Simulation summary

NiPtAgAl (space group No. 99) by vdW-DF-C09 (remark: doubtful: it includes the strain energy of another functional's geometry) => formation energy -0.22 eV atom⁻¹
LiYAgP2 (space group No. 47) by PBEsol => formation energy -0.75 eV atom⁻¹
rock-salt NaCl (space group Fm-3m) by PBE => formation energy -1.83 eV atom⁻¹ [lab value: formation enthalpy -411 kJ/mol (298 K, thermochemical table)]
CaFeSi2O6 hedenbergite, FM by PBEsol => formation energy -2.59 eV atom⁻¹ [lab value: CaFeSi2O6 (hedenbergite, C2/c): formation enthalpy -678.9 kcal/mol]
ScAgHf2O6 (space group No. 121) by PBEsol => formation energy -2.91 eV atom⁻¹
Ag4NCl (space group P-6m2) by rev-vdW-DF2 => formation energy 0.63 eV atom⁻¹
Cd6Se5Te (space group No. 156) by PET-OMat-S (machine-learned potential) => formation energy -0.59 eV atom⁻¹
CoNiGe2 (space group No. 31) by PET-OMat-S (machine-learned potential) => formation energy -0.26 eV atom⁻¹
ordered Sc0.5In0.5N (space group No. 115) by PET-OMat-S+D3(BJ) (machine-learned potential) => formation energy -0.89 eV atom⁻¹
HfMo5CN5 (space group No. 156) by MACE-MPA-0 (machine-learned potential) => formation energy -0.42 eV atom⁻¹
BaTlSiH (space group No. 156) by PET-OMat-S (machine-learned potential) => formation energy -0.18 eV atom⁻¹
CsTaSe3 (space group No. 186) by PBE (remark: doubtful: it includes the strain energy of another functional's geometry) => formation energy -0.99 eV atom⁻¹